First-principles data

Fe₂PAsSe₆ (space group Cm), two-dimensional structure, 1-layer slab by rev-vdW-DF2 → mean distance to the nearest neighbour 2.315 Å, height between the outermost atoms 3.089 Å, lattice constant a 6.225 Å
galena (lead monosulfide) (space group Fm3̄m), As replacing S (AsS), 1 out of 16 by PET-OMAD-S (machine-learned potential) → substitution energy 1.39 eV
manganese monotelluride (MnTe) (space group Fm3̄m), (110) slab, 7.9 Å thick layer by PET-OMat-S (machine-learned potential) (remark: not the ground state) → surface energy 0.47 J/m2
SnSi₂Ge₃ (space group I4̄m2), (100) slab, film thickness: 6.1 Å, termination: H by PET-OMAD-S (machine-learned potential) → surface energy relative to the bulk and H2 molecules 0.259 J/m²
titanium(IV) oxide (TiO₂) (space group P4₂/nmc) by PBEsol+U → volume 9.7 Å³/atom; vs observed: TiO2 (P42/mnm): volume = 10.41 Å³/atom (diffraction)
magnesium zinc selenide (MgZnSe₂) (space group P3m1), (112̄0) slab, 4.1 Å thick layer by HSE06 → electron affinity 2.97 eV
intermetallic AuCdSn₂ (space group P3̄m1), Pb replacing Cd (PbCd), 1 out of 9 by PBE+D3(BJ) → density of states within about 0.4 eV of the Fermi level 0.356 states/eV per atom
WMoS₂Se₂ (space group P3m1), As replacing S (AsS) (site 1 of 4), 1 out of 12 by r2SCAN+D3(BJ) (remark: doubtful) → net spin moment of the cell 0.205 μB, largest spin moment on one atom 0.038 μB
Ga₇P₄As₂Sb (space group P1), neutral vacant Ga site (VGa) (next to 1 As, 1 P and 2 Sb), supercell size: 28 atoms, reference: pure elements by PBEsol+D3(BJ) (remark: doubtful: it includes the strain energy of another functional's geometry) → formation energy 2.35 eV
L10 NiFe (space group P4/mmm), (110) surface, 5.2 Å film by WC → density of states within about 0.2 eV of the Fermi level 1.029 states/eV per atom, spin polarisation near the Fermi level -56.62 %, largest spin moment on one atom 2.915 μB
TaFeP (space group Pnma), (010) surface, 5.3 Å film by MACE-MPA-0 (machine-learned potential) → surface energy 2.52 J/m2
intermetallic Cu₃Al₂, slab model of the (001) surface, approx. thickness: 8 Å, orientation: {210} (parent cubic basis), substitution: Zn for outermost Al by PBEsol → work function 4.28 eV
Ge₃Si₅ (space group Amm2), neutral Si self-interstitial (Siᵢ), (001) biaxial strain ε = +4.5%, 32-atom cell, Ge-rich limit by MS2 (remark: doubtful: it includes the strain energy of another functional's geometry) → formation energy 3.78 eV
GeSnO₂ (space group Cm) by MACE-MPA-0 (machine-learned potential) (remark: doubtful: it relaxed to a cell whose proportions differ from the given one's by over 8%) → volume 17.9 Å³/atom
Sn₂Ge₃Si₃ (space group P3m1), Bi replacing Sn (BiSn) (next to 1 Ge and 3 Si), 1 out of 8 by PBEsol → lattice constant a 4.119 Å, lattice constant c 13.46 Å, mean distance from the doped site to its 4 nearest neighbours 2.684 Å, change in volume per atom 1.130 %
intermetallic AuAg (space group P6̄m2), (112̄0) slab, 8.6 Å thick layer by PBE → work function 4.53 eV
Al₄As₃P (space group Pm3̄m) by PBE → volume 18.1 Å³/atom
palladium (Pd), slab model of the (110) surface, around 8 angstroms thick, outermost palladium swapped out for copper by PBEsol → density of states within about 0.2 eV of the Fermi level 1.427 states/eV per atom
copper zinc phosphide (Cu₃Zn₃P₄) (space group P4̄3m) by LDA → density of states within about 0.4 eV of the Fermi level 0.378 states/eV per atom
cubic germanium(II) telluride (space group Fm3̄m) by PET-OMAD-S (machine-learned potential) → formation energy -0.10 eV/atom; vs observed: GeTe (R3m): formation enthalpy = -33.5 kJ/mol, or -0.174 eV/atom
tin silicide (Sn₃Si) (space group P3m1) by PET-OMAD-S (machine-learned potential) → highest zone-centre vibration of the computed cell 311.1 cm⁻¹, energy of mixing from Si and Sn in the P63/mmc structure 104.2 meV/atom
gallium monophosphide (GaP), (110) slab, 15.6 Å thick layer by PBE → mean distance to the nearest neighbour 2.367 Å, distance between the film's outermost nuclei 14.05 Å, shortest distance between two atoms 2.342 Å
intermetallic Be₁₂Pt (space group I4/mmm), neutral vacant Be site (VBe) (site 1 of 3), Pt-rich limit, 52-atom supercell by MACE-MPA-0 (machine-learned potential) → formation energy 0.30 eV
HfGeN2O (space group Cc), (010) surface, 6.2 Å film by PBE → surface energy 1.34 J/m2
WSTe, sheet by PBE (remark: doubtful) → ionization energy 4.29 eV
tungsten molybdenum silicide (WMoSi₂) (space group P3̄m1), (101̄0) slab, 5.4 Å thick layer by PBEsol → surface energy 2.31 J/m2
potassium magnesium manganese fluoride (K₂MgMnF₆) (space group C2/m), (110) slab, 12.4 Å thick layer by PBE → electron affinity 1.27 eV
intermetallic NiCuAl₂ (space group P4/mmm), (110) slab, 4.1 Å thick layer by PBEsol → density of states within about 0.2 eV of the Fermi level 0.359 states/eV per atom
WMo2 (space group P-3m1), (10-10) surface, 15.4 Å film by PBE → density of states within about 0.2 eV of the Fermi level 0.639 states/eV per atom
magnesium lithium phosphide (MgLiP) (space group P6̄2m), (101̄0) slab, 22.7 Å thick layer by RPBE → calculated band gap 0.45 eV; vs observed: bulk MgLiP (cubic MgAgAs type (C1b, half-Heusler), F-43m): band gap = 2.3 eV (powder, 300 K, UV-Vis diffuse reflectance)
intermetallic TiAl₂ (space group Cmmm), (100) slab, 7.8 Å thick layer by r2SCAN (remark: doubtful: it includes the strain energy of another functional's geometry) → surface energy 1.90 J/m2
indium aluminum phosphide (In₃Al₂P₅) (space group Imm2), neutral vacant Al site (VAl), supercell of 30 atoms by PBE → mean outward shift of the defect site's first shell of neighbours -0.060 Å, largest shift of a host atom 0.316 Å